DFT results

1. WReSSe3 (Pmn21): vdW-DF3-opt1 volume per atom 19 Å³/atom
2. InGeCrF6 (P3, #143), +0.75% uniaxial strain along [11-20]: HSE06 highest spin moment of any atom 2.578 μB
3. Ti5Si (titanium silicide) (Cmmm, #65): HISS theoretical bandgap energy 0.0 eV
4. CdAg2SiTe4 (I-42m, #121): PBEsol c33 59.78 GPa, c44 20.78 GPa, Poisson's ratio from the Hill-averaged bulk and shear moduli 0.359, longitudinal sound speed in the polycrystalline material 3.406 km/s, polycrystalline transverse sound velocity 1.597 km/s, Debye temperature from elastic constants 171.3 K
5. SnHf2S2Se4 (P3m1, #156), -2% uniaxial strain along [11-20]: TASK theoretical smallest valence-to-conduction band gap at the same k-point 1.971 eV
6. Ag2CuLi3At6 (P31m, #157): r2SCAN formation energy from the elements -0.9 eV per atom
7. BeMg3Se4 (beryllium magnesium selenide) (R3m, #160): PBEsol hole effective mass (harmonic mean over directions) 0.478 m_e
8. LaSrMgIn (F-43m): BEEF-vdW density of states N(E) averaged over approximately EF ± 0.2 eV 0.735 states/eV per atom, avg. Fermi velocity vF 3.087 10⁵ m/s
9. MgBeZn2O4 (P3m1): r2SCAN volume per atom 11 Å³/atom
10. NaAlSe2 (sodium aluminum selenide) (C2, #5), +1.2% uniaxial strain along [010]: PBEsol static εr 5
11. Ga2O3 (Pbcn), -1% uniaxial strain along [001]: MACE-MPA-0 (machine-learned potential) volume per atom 10 Å³/atom [experiment: unstrained Ga2O3 (C2/m): volume 10.44 Å³/atom (273 K, diffraction)]
12. B4PAs2Sb (Pmm2): r2SCAN (remark: without LO-TO splitting) maximum zone-center phonon frequency (no LO-TO splitting) 732 1/cm
13. B2 NiAl (Pm-3m): CHGNet 0.3.0 (machine-learned potential) (remark: without LO-TO splitting) maximum zone-center phonon frequency (no LO-TO splitting) 145 1/cm
14. HfTiZrPd (P4mm): MS2 density of states N(E) averaged over approximately EF ± 0.2 eV 0.930 states/eV per atom, avg. Fermi velocity vF 2.955 10⁵ m/s
15. Sr2IrH5 (strontium iridium hydride) (I4mm, #107), +1.2% uniaxial strain along [001]: LDA lowest optical-branch frequency at the BZ center (negative for an imaginary mode) 114.3 1/cm
16. NaBiS2 (sodium bismuth sulfide) (R-3m, #166), on the lattice of NaDyS2: PBEsol (remark: without LO-TO splitting) maximum zone-center phonon frequency (no LO-TO splitting) 268 1/cm